Simulation summary

| Formula | Symmetry | Case | Functional | Result | experiment |
|---|---|---|---|---|---|
| H-BLaO$_3$ | P2$_1$/m, #11 | under uniaxial strain of -2% in the [001] direction | PBE+D3 | calculated smallest direct gap 4.397 eV | - |
| hexagonal diamond Si | - | (0001) biaxial strain, ε = -0.75% | PBEsol | calculated smallest direct gap 1.096 eV | unstrained Si (Fd-3m): smallest direct gap 3.48 eV |
| B$_3$InP$_4$ | P$\bar{4}$3m, #215 | - | RPBE+D3 | min. optical phonon freq. at Γ (imag. as negative) 133.1 1/cm | - |
| C$_2$N$_3$Nb$_4$Zr | R$\bar{3}$m, #166 | under 5 GPa | r2SCAN | density of states within about 0.2 eV of the Fermi energy 0.393 states/eV per atom | - |
| Ag$_4$GeS$_2$Se$_2$ | P$\bar{4}$2$_1$m, #113 | - | SevenNet-0 (machine-learned potential) | average volume per atom 23.2 Å³ per atom | - |
| GeSi$_2$ | Imm2, #44 | (001) biaxial strain, ε = +1.6% | r2SCAN | calculated smallest direct gap 1.245 eV | - |
| beta-O$_3$Te | - | - | r2SCAN | average volume per atom 11.5 Å³ per atom | volume 11.35 Å³/atom (diffraction) |
| CrF$_5$Ga | Immm, #71 | (010) biaxial strain, ε = +3% | PBEsol | maximum distance from Ga to its first-shell neighbors 1.955 angstrom; strain along the (010) plane normal -1.547 % | - |